Calculated properties

Formula, Space group, Theory, Remark, Result, observed
SiO2, P61, r²SCAN, without LO-TO splitting, maximum zone-center phonon frequency (no LO-TO splitting) 1271 cm⁻¹, "SiO2 (rutile (stishovite), P42/mnm): highest zone-centre phonon = 967 cm⁻¹ (Raman scattering)"
PtNb6As, Pm-3, r²SCAN+rVV10, -, ΔHf -0.40 eV/atom, -
Zn7Ba3O10, Pnnm, a symmetry test for piezoelectricity, -, "largest ratio of the squared effective piezoelectric coefficient e31,f to the absolute permittivity 0.0 GPa; hydrostatic piezoelectric charge coefficient 0.0 pC/N; maximum shear piezoelectric coefficient 0.0 pC/N; maximum thickness-shear mode (TSM) coupling k² 0.0 %", -
PrNaS2, P4/mmm, HSE06, 4f levels left out, computed minimum vertical gap between the valence and conduction bands 1.13 eV, -